Simulation summary

Experimentally, unstrained LuTaO4 (P2/c) has a volume of 11.92 Å³/atom (diffraction). With PET-MAD-S 1.6+D3(BJ) (machine-learned potential), we obtain for M'-LuTaO4 (+0.75% biaxial strain in the (010) plane) a cell volume per atom of 11.8 Å3/atom. Calculations on CaAuZn [Pnma] with r²SCAN yield an average DOS within approximately ±0.4 eV of the Fermi level of 0.507 states/eV per atom. Calculations on AlB2-type CrB2 [P6/mmm] with PBEsol+DMFT yield a maximum PM-phase persistent d-shell moment of 1.044 Bohr magnetons, a maximum short-time (τ = 0) d-shell moment of 2.142 Bohr magnetons and a quasi-particle mass in units of the bare band mass of 2.538. Calculations on KMg4Sb3 [R-3m] with HSE yield a cell parameter a of 4.725 Å, a c lattice constant of 37.91 Å, a density of 3.409 g/cm3 and an average distance from each atom to its closest neighbor of 2.899 Å. Calculations on Ba2SnTe3 [C2/c] (-0.75% biaxial strain in the (001) plane) with AM05 yield a CBM effective mass of 0.28 m_e. With LDA+U, we obtain for MgVI4 [C2/m] (spins parallel) a calculated band-gap energy of 2.29 eV. Calculations on cubic perovskite KNbO3 (at 16 GPa) with DD-r²SCANH yield a calculated Eg (direct) of 4.215 eV. With GGA-PBEsol, we obtain for In4Al2P3Sb2As [R3] (-2.25% biaxial strain in the (10-10) plane) a ΔE vs. the undeformed cell of 9.151 meV/atom and a mean in-plane stress σ∥ (positive = tensile) of -2.398 GPa. With GGA-PBEsol, we obtain for Ba2CuInO3S [P4/nmm] (+1.5% shear strain between [110] and [001]) a strong-absorption onset (α = 10 μm⁻¹) of 2.548 eV, a reflectivity R(λ = 589 nm) of 21.32 %, a real refractive index (589 nm) of 2.696, an imaginary part of the refractive index at 589 nm of 0.213, a real refractive index (193 nm) of 2.624 and an imaginary part of the refractive index at 193 nm of 1.695. Calculations on ZrSe2 [R-3m] with r²SCAN+D3(BJ) yield a G_VRH of 16.86 GPa, an aggregate Young's modulus Y (VRH) of 43.24 GPa, an elastic stiffness coefficient c11 of 115.0 GPa, an elastic stiffness coefficient c12 of 24.39 GPa and an elastic stiffness coefficient c13 of 9.42 GPa. With M06-SX, we obtain for Sr2BaPBi [P4/mmm] (remark: doubtful: the gap is so narrow that the bands may be crossed or inverted) a calculated Eg (direct) of 0.135 eV. With HSEsol+SOC, we obtain for La2GaO2 [I4/mmm] an average DOS within approximately ±0.2 eV of the Fermi level of 0.729 states/eV per atom. With GGA-PBEsol, we obtain for Sr3CoBi2O9 [P-3m1] an average DOS within approximately ±0.4 eV of the Fermi level of 0.344 states/eV per atom, a degree of spin polarisation around EF of -69.91 % and a largest local magnetic moment (spin contribution) of 0.981 Bohr magnetons. With TM, we obtain for Mo4GaGeC2 [P-6m2] (-4.5% uniaxial strain along [0001], other dimensions held) an average DOS within approximately ±0.2 eV of the Fermi level of 0.512 states/eV per atom. With GGA-PBEsol, we obtain for HgZnSeTe [Pmn2_1] (-0.5% uniaxial strain along [100]) a cell volume per atom of 27.9 Å3/atom. Calculations on Mg3La3Pt2Ag [P-62m] with HSE (remark: doubtful: it includes the strain energy of another functional's geometry) yield an E_f of -0.78 eV atom⁻¹. With BEEF-vdW, we obtain for Pd8SeS [P-4] (-0.8% uniaxial strain along [100]) an average DOS within approximately ±0.2 eV of the Fermi level of 0.501 states/eV per atom. Calculations on FeAu [P4/mmm] with PET-OMat-S (machine-learned potential) yield a bulk modulus of 136 GPa. Calculations on V5PtC2 [Immm] with PET-MAD-S 1.6 (machine-learned potential) yield a bulk modulus of 234 GPa. With GGA-PBEsol, we obtain for CaSnCl6 [P312] (remark: doubtful) a harmonic mean of the directional hole effective masses of 4.264 m_e. Calculations on Fe2Pt [P-3m1] (at 10 GPa) with optB86b-vdW yield a net spin moment of 1.97 μB per atom. With r²SCAN, we obtain for MnFeSn [Pnma] a cell parameter a of 5.338 Å, a unit-cell parameter b of 4.299 Å, a c lattice constant of 8.412 Å, a density of 7.895 g/cm3 and an average distance from each atom to its closest neighbor of 2.684 Å. With HLE17, we obtain for BNH5Br [Cmc2_1] a median photon energy of the optical transitions of 11.14 eV. Calculations on Ir3Ni2Cu [P3m1] with DFT-LDA (remark: doubtful: it includes the strain energy of another functional's geometry) yield an E_f of 0.12 eV atom⁻¹.